SeO3 (R-3c)
functional: r²SCAN
cell volume per atom: 9.5 Å3/atom
experiment: SeO3 (P-421c): volume 15.32 Å³/atom (diffraction)

Rb₂MgBiBr (P4/nmm, #129)
functional: rev-vdW-DF2
cell volume per atom: 38.4 Å3/atom

SrAu (Fm3̄m, #225)
functional: r²SCAN
cell volume per atom: 32.0 Å3/atom
experiment: SrAu (P21/m): volume 29.10 Å³/atom (diffraction)

LiAgNb₂O₆ (Cc, #9)
functional: r2SCAN+rVV10
cell volume per atom: 11.3 Å3/atom

Cu₂WSe₄ (copper tungsten selenide) (I4̄2m, #121)
functional: HSE06+D3
cell volume per atom: 22.3 Å3/atom

Li₂Mg₂In (R3m, #160), spin polarization neglected
functional: r²SCAN
cell volume per atom: 19.6 Å3/atom

NaLi₂AlF₆ (R3̄, #148)
functional: r2SCAN+rVV10
cell volume per atom: 10.2 Å3/atom

β-antimony tetroxide (C2/c, #15)
functional: r2SCAN+D4
cell volume per atom: 12.7 Å3/atom
experiment: volume 12.66 Å³/atom (diffraction)